First-principles data

## Au1 Cu4 Ti1 in F4̄3m, #216
PBEsol with the coupling to phonons results
Sommerfeld coefficient γ: 19.83 mJ/(mol K²)

## N-phase NaNbO₃
DFT-r2SCAN results
volume: 12.0 Å³/atom
experimental value: volume = 11.93 Å³/atom (84 K, diffraction)

## H4 Li3 Pt3 in Pmmm, #47
DFT-PBEsol results
calculated band gap: 0.00 eV

## Ba2 Cs1 Lu1 S4 in Cmmm, #65
r²SCAN+rVV10 results
density: 4.91 g/cm³
energy above competing phases: 47 meV/atom
cohesive energy: 5.01 eV/atom

## Cl2 Nb1 S2 in C2/m, #12
DFT-HSE06 results
calculated band gap: 2.43 eV
experimental value: band gap = 1.89 eV (single crystal, 298 K, indirect, optical absorption)

## SnCl₂·H₂O in P2₁2₁2₁, #19
r²SCAN+rVV10 results
remark: with a line 97% as strong at 125 cm⁻¹
strongest Raman line between 120 and 400 cm⁻¹: 220 cm⁻¹

## As2 Ba1 Si2 Te2 in Cccm, #66
DFT-r2SCAN results
density: 4.43 g/cm³
energy above competing phases: 138 meV/atom
cohesive energy: 3.66 eV/atom

## ordered In₀.₅Ga₀.₅S in I4/mcm, #140
rev-vdW-DF2 results
formation energy: -0.62 eV/atom

## Al3 F13 In2 K2 in P2/m, #10
DFT-HSE06 results
calculated band gap: 4.35 eV

## Mg1 O4 Te1 in P2/c, #13
a calculation of effective masses (r²SCAN on HSE06's structure, without spin-orbit coupling) results
hole mass in the lightest direction: 2.38 mₑ
hole mass in the heaviest direction: 8.40 mₑ
holes' distance to the next band at their edge: 0.86 eV
electrons' least distance to the next band, among the states near their edge: 2.32 eV
holes' least distance to the next band, among the states near their edge: 0.11 eV

## Cl2 Cs1 Cu1 in Cmcm, #63
r²SCAN+rVV10, averaged at 300 K results
mean hole mass: 3.89 mₑ

## C3 Re1 Sc1 Ti1 in P6̄m2, #187
DFT-r2SCAN results
magnetic moment: 0.00 μB/atom

## As1 Bi1 Ir1 in P2₁/c, #14
a learned potential, harmonic, on a structure that the potential relaxed and DFT didn't results
lowest optical phonon at Γ (negative if imaginary) by a learned potential: 70 cm⁻¹
highest phonon at Γ without the LO shift by a learned potential: 291 cm⁻¹
lowest phonon among the waves that double the cell (negative if imaginary) by a learned potential: 47 cm⁻¹
most imaginary phonon (negative, or 0 if there is none) by a learned potential: 0 cm⁻¹
top of the phonon spectrum by a learned potential: 291 cm⁻¹
mean phonon frequency by a learned potential: 158 cm⁻¹

## Ba1 N1 Na3 Sr1 in P3m1, #156
DFT-r2SCAN results
formation energy: -0.31 eV/atom

## Fr1 O6 Ta1 U1 in P4₁, #76, temperature: 300
Boltzmann equation in r²SCAN results
mean lattice thermal conductivity in r2SCAN at 300 K: 1.39 W/(m K)
lattice thermal conductivity in its worst direction at 300 K by the Boltzmann equation in r2SCAN: 1.29 W/(m K)
ratio of the best direction's lattice thermal conductivity to the worst's at 300 K by the Boltzmann equation in r2SCAN: 1.24
mean width of the phonons, as a share of their frequency, in r2SCAN at 300 K: 4.1 %
share of the lattice thermal conductivity that is tunnelling between modes at 300 K by the Boltzmann equation in r2SCAN: 40 %

## Be2 Pd5 Sc1 in I4/mmm, #139
DFT-PBEsol results
formation energy: -0.76 eV/atom